NbTi3O8 in P2/m was studied in DFT-PBE, where its formation energy equals -2.93 eV per atom.

niobium iron antimonide half-Heusler was studied in PET-OMat-S (machine-learned potential), where its formation energy equals -0.33 eV per atom.

Ni₈GdCaB₂ in P6/mmm was studied in PBE+U, where its formation energy equals -0.37 eV per atom.

CoAl in C2/m (spins ferromagnetic) was studied in DFT-PBEsol (remark: doubtful: it includes the strain energy of another functional's geometry), where its formation energy equals -0.33 eV per atom. Measurements on CoAl (Pm-3m) find a formation enthalpy of -110 kJ/mol (thermochemical measurement).

Within LAK, B₃N₂P in P-6m2 (remark: doubtful: it includes the strain energy of another functional's geometry) is found to have a formation energy of -0.14 eV per atom.

Within DFT-PBE, ordered Zr₀.₅Ti₀.₅N in C2/m (remark: doubtful: it includes the strain energy of another functional's geometry) is found to have a formation energy of -1.67 eV per atom.

Within SevenNet-0 (machine-learned potential), CdBa₄O₅ in I4/mmm is found to have a formation energy of -2.22 eV per atom.

Within DFT-PBEsol, ZrRbBr₃ in P6₃/mmc is found to have a formation energy of -1.53 eV per atom.

FeAl₃Co₄ in P4/mmm was studied in DFT-r2SCAN (remark: doubtful: it includes the strain energy of another functional's geometry), where its formation energy equals -0.45 eV per atom.

Within DFT-r2SCAN, PtNi3Si4 in R3 is found to have a formation energy of -0.32 eV per atom.

Within DFT-PBEsol, quartz-type gallium orthoarsenate (remark: doubtful: it includes the strain energy of another functional's geometry) is found to have a formation energy of -1.33 eV per atom. Experimentally, it has a formation enthalpy of -240.6 kcal/mol (298 K).

Within DFT-PBE, In₆Se₇ in P2₁/m is found to have a formation energy of -0.48 eV per atom.